Calculated properties

## wurtzite Si0.5Ge0.5 in P63mc, no. 186, at a pressure of 2 GPa
PBEsol results
calculated Eg: 0.31 eV
observed: Si0.5Ge0.5 (alloy, amorphous): optical gap = 1.45 eV (film, hydrogenated a-Si,Ge:H, about 50 at.% Ge, glow discharge, Tauc plot)

## orthorhombic VSe in Pnma, no. 62
PBEsol+DMFT results
maximum long-time d-shell magnetic moment in the paramagnetic phase: 0.303 Bohr magnetons
largest instantaneous d-shell moment m_inst: 1.891 Bohr magnetons
quasiparticle mass enhancement 1/Z: 1.412

## trigonal ordered In0.5Al0.5N in P3m1, no. 156, at a pressure of 2.5 GPa
PBEsol on HSE06 bands+SOC results
directionally averaged electron mobility at room temperature: 934.9 cm² V⁻¹ s⁻¹
300 K electron mobility parallel to the basal plane: 907.9 cm² V⁻¹ s⁻¹
electron mobility parallel to c at room temperature: 989.0 cm² V⁻¹ s⁻¹
μp at room temperature (isotropic average): 37.26 cm² V⁻¹ s⁻¹
hole mobility in the ab plane at room temperature: 47.61 cm² V⁻¹ s⁻¹
μh,c (300 K): 16.55 cm² V⁻¹ s⁻¹

## D019 GaFe3
r²SCAN results
density of states N(E) averaged over approximately EF ± 0.2 eV: 0.566 states/eV per atom
spin polarisation of the electronic states near the Fermi level: -30.51 %
largest local spin magnetic moment μ_spin: 2.623 Bohr magnetons
observed: GaFe3 (Fm-3m): ordered moment = 2.5 μB (for Fe)

## tetragonal Al6PdCa in P4/mmm, no. 123
HSE06 results
single-crystal elastic constant C33: 110.9 GPa
single-crystal elastic constant C44: 52.57 GPa
isotropic Poisson ratio (VRH): 0.291
polycrystalline longitudinal sound velocity: 6.304 km/s
isotropic aggregate VS: 3.425 km/s
ΘD (elastic): 423.9 K

## tetragonal TiNbN in P4/nmm, no. 129
vdW-DF3-opt2 results
heat of formation: -1.00 eV/atom

## trigonal ordered InP0.75As0.25 in P3m1, no. 156, uniaxial [0001] strain of +2.4%
GFN1-xTB (tight binding) results
V/N: 27.2 A^3/atom

## hexagonal InAgZr in P63/mmc, no. 194
vdW-DF3-opt2 results
density of states N(E) averaged over approximately EF ± 0.2 eV: 0.742 states/eV per atom

## Pb4CdSTe4 in R-3m
r²SCAN results
remark: without LO-TO splitting
maximum zone-center phonon frequency (no LO-TO splitting): 188 1/cm

## orthorhombic AlCuCo2 in Fmmm, no. 69
r²SCAN results
V/N: 11.8 A^3/atom

## trigonal GaIn2Te2Se in P-3m1, no. 164
r²SCAN+SOC results
remark: doubtful
density of states N(E) averaged over approximately EF ± 0.2 eV: 0.403 states/eV per atom

## tetragonal SnNiCdSe4 in I-4, no. 82
SCAN+rVV10 results
remark: not the ground state; doubtful: the run may have ended in a false, metastable or unconverged electronic or spin state
density of states N(E) averaged over approximately EF ± 0.2 eV: 0.500 states/eV per atom
spin polarisation of the electronic states near the Fermi level: -98.58 %